{"compound": "Mg2CdZn3Te6", "space_group": "P1", "system": "point defect Au_Mg (site 2 of 2), 1 out of 4", "method": "vdW-DF3-opt1", "remark": "doubtful: it includes the strain energy of another functional's geometry", "substitution energy E_sub [eV]": 2.39}
{"compound": "YScTaNbO8", "space_group": "P2", "method": "r²SCAN", "mean bond length at the Ta site for 6-fold coordination [angstrom]": 2.008, "mean bond length at the Nb site for 6-fold coordination [angstrom]": 2.018}
{"compound": "ordered HgS0.5Se0.5 (110)", "space_group": "I-42d", "system": "slab thickness = 8.5 Å", "method": "GGA-PBEsol", "CBM depth below vacuum [eV]": 4.78}
{"compound": "W2Mo3S9Se", "system": "2D sheet", "method": "optB86b-vdW", "remark": "doubtful", "CBM depth below vacuum [eV]": 4.11}
{"compound": "ScRhCuSi2", "space_group": "I-4m2", "system": "(100) surface, 7.7 Å film", "method": "HISS", "remark": "doubtful: it includes the strain energy of another functional's geometry", "surface formation energy [J m-2]": 1.84}
{"compound": "Bi2Sb4SeTe8", "space_group": "Cm", "method": "r2SCAN+D3(BJ)", "formation energy [eV/atom]": -0.19}
{"compound": "iron diindium tetrasulfide (101)", "space_group": "I-42m", "system": "slab thickness = 14.8 Å", "method": "HSE", "remark": "doubtful", "calculated bandgap energy [eV]": 1.43, "observed": "bulk FeIn2S4 (alloy, Fd-3m): band gap = 1.45 eV (80 K, optical transmission)"}
{"compound": "Nb2WMo4 (100)", "space_group": "Fmm2", "system": "slab thickness = 4.7 Å", "method": "HSE", "WF [eV]": 3.81}
{"compound": "Ca4Ru4BC3", "space_group": "I4mm", "method": "PET-MAD-S 1.6 (machine-learned potential)", "average volume per atom [Å3/atom]": 19.3}
{"compound": "GdNi3PdIn", "space_group": "R3m", "method": "HISS", "net magnetic moment μ [Bohr magnetons per atom]": 1.56}
{"compound": "In2Ga3P5", "space_group": "I-4m2", "system": "(100) surface, 7.9 Å film", "method": "HSEsol+SOC", "calculated lowest direct band-gap energy E_dir [eV]": 2.061, "observed": "Ga0.6In0.4P (alloy, F-43m): optical gap = 1.85 eV (continuous film 3-3.5 nm thick on GaP(111), ion-implanted and annealed, light absorption edge extrapolation)"}
{"compound": "Pt4Cu2InGa", "space_group": "I4/mmm", "method": "OFR2", "average volume per atom [Å3/atom]": 14.6}
{"compound": "Fe4Ir", "space_group": "I4/m", "system": "(110) surface, 4.6 Å film", "method": "HSE", "calculated bandgap energy [eV]": 0.00}
{"compound": "CdGa5Al5O16", "space_group": "Cm", "system": "neutral point defect V_O (site 8 of 12), 27-atom supercell, elemental reference states", "method": "vdW-DF-cx", "remark": "doubtful: it includes the strain energy of another functional's geometry", "ΔEf [eV]": 5.23}
{"compound": "dicalcium manganate", "space_group": "Cmce", "system": "neutral point defect V_Mn, 28-atom simulation cell", "method": "r²SCAN", "remark": "not the ground state", "calculated max. energy gap near EF [eV]": 0.549, "calculated HOMO-LUMO energy gap ΔEHL [eV]": 0.000}
{"compound": "CdZn3STe3", "space_group": "Cm", "method": "r²SCAN", "average volume per atom [Å3/atom]": 27.7}